{"compound": "YAu2", "space_group": "I4/mmm", "method": "DFT (r2SCAN)", "volume [Å³ per atom]": 21}
{"compound": "cristobalite-type BAsO4", "space_group": "I-4", "method": "DFT (r2SCAN)", "bulk modulus [GPa]": 58, "measured": "bulk modulus = 49 GPa (powder, high-pressure X-ray diffraction)"}
{"compound": "Mg3B4", "space_group": "Immm", "method": "DFT (r2SCAN)", "shear modulus [GPa]": 100, "Young's modulus [GPa]": 231}
{"compound": "TiMn2NiO6", "space_group": "R-3", "method": "r²SCAN+U", "formation energy [eV per atom]": -2.2}
{"compound": "KTiTe2", "space_group": "R-3m", "method": "r²SCAN+rVV10", "formation energy [eV per atom]": -1.0}
{"compound": "bismuth antimonate (BiSbO4)", "space_group": "P2/c", "method": "DFT (r2SCAN)", "shear modulus [GPa]": 61, "Young's modulus [GPa]": 159}
{"compound": "sulfuryl difluoride (SO2F2)", "space_group": "Fmm2", "system": "(100)-oriented surface", "method": "r²SCAN+rVV10", "surface energy [J/m²]": 0.1}
{"compound": "Ba2(SO4)2·H2O", "space_group": "P31", "method": "HSEsol", "calculated least direct gap [eV]": 7.48, "density [g/cm³]": 3.81, "energy above competing phases [meV/atom]": 36}
{"compound": "Sc2As", "space_group": "P4/nmm", "method": "DFT (r2SCAN)", "remark": "the magnetic order is undecided", "largest atomic moment [μB]": 0.27, "magnetisation [T]": 0.06, "size of the spin polarisation at Fermi level [%]": 13, "lead of parallel spins over the best other order [meV per magnetic atom]": 1}
{"compound": "FeSb2O4", "space_group": "P42/mbc", "method": "r²SCAN+U", "density [g/cm³]": 5.40, "energy above competing phases [meV/atom]": -15, "measured": "density = 5.53 g/cm³ (schafarzikite, single crystal)"}
{"compound": "IrNiSb", "space_group": "P63/mmc", "method": "DFT (r2SCAN)", "calculated band gap [eV]": 0.0}
{"compound": "Mo2CuLaO8", "space_group": "C2", "method": "DFT (r2SCAN)", "formation energy [eV per atom]": -2.3}
{"compound": "rhodium orthovanadate (RhVO4)", "space_group": "P21", "method": "r²SCAN+U", "shear modulus [GPa]": 89, "Young's modulus [GPa]": 234}
{"compound": "ThY6CaC10", "space_group": "Pm", "method": "DFT (PBEsol)", "formation energy [eV per atom]": -0.3}
{"compound": "IrW2N(10-10) surface", "space_group": "P-6m2", "method": "DFT (r2SCAN)", "surface energy [J/m²]": 3.1}
{"compound": "NiFe3Zr2", "space_group": "P1", "method": "DFT (r2SCAN)", "mean energy of a set of vacancies [eV]": 1.86}
{"compound": "molybdic anhydride (MoO3)", "space_group": "P31c", "method": "r²SCAN+U", "formation energy [eV per atom]": -1.9, "measured": "MoO3 (orthorhombic MoO3 type, Pnma): formation enthalpy = -180.3 kcal/mol (298 K)"}
{"compound": "Be2BO3F", "space_group": "R-3c", "method": "DFT (r2SCAN)", "bulk modulus [GPa]": 132}
{"compound": "Sn3PdPb2O12", "space_group": "Cmmm", "method": "r²SCAN+rVV10", "formation energy [eV per atom]": -1.4}
{"compound": "Zn2CdCaF8", "space_group": "I-4", "method": "hybrid DFT (HSE06)", "calculated least direct gap [eV]": 6.72}
{"compound": "TlCdHgNbZr4B8", "space_group": "P3m1", "method": "DFT (PBEsol)", "formation energy [eV per atom]": -0.8}
{"compound": "Th4C3N", "space_group": "R-3m", "method": "DFT (r2SCAN)", "calculated band gap [eV]": 0.0}
{"compound": "AlZr2N MAX phase(20-21) surface", "method": "DFT (r2SCAN)", "surface energy [J/m²]": 1.7}
{"compound": "Magnéli phase V8O15(011) surface", "method": "DFT (r2SCAN)", "work function [eV]": 4.9}
{"compound": "La4Si2O7Se3", "space_group": "I41/amd", "method": "DFT (r2SCAN)", "magnetic moment [μB per atom]": 0.0}
{"compound": "AlAg2BO4", "space_group": "I-4", "system": "missing silver atom", "method": "r²SCAN, against HSE06's band edges", "defect's acceptor level, above the valence-band top [eV]": 1.14, "defect's deepest level, from the nearer band edge [eV]": 1.14}
{"compound": "WTaB2(11-1) surface", "space_group": "P21/m", "method": "DFT (r2SCAN)", "surface energy [J/m²]": 3.0}
{"compound": "C40 TaSi2", "space_group": "P6422", "system": "(10-12) surface", "method": "DFT (r2SCAN)", "work function [eV]": 4.9, "measured": "TaSi2 (P6422): work function = 4.75 eV"}
{"compound": "Ga3Ni13Ho6", "space_group": "Cmcm", "method": "DFT (r2SCAN)", "formation energy [eV per atom]": -0.5}
{"compound": "AlCo3Zr2(10-12) surface", "space_group": "P63/mmc", "method": "DFT (r2SCAN)", "work function [eV]": 3.5}
{"compound": "In2CaCs4As4", "space_group": "Pccm", "method": "DFT (r2SCAN)", "shear modulus [GPa]": 7, "Young's modulus [GPa]": 17}
{"compound": "TcAg12As3Se16", "space_group": "Cm", "method": "r²SCAN+rVV10", "remark": "the magnetic order is undecided", "magnetic moment [μB per atom]": 0.1}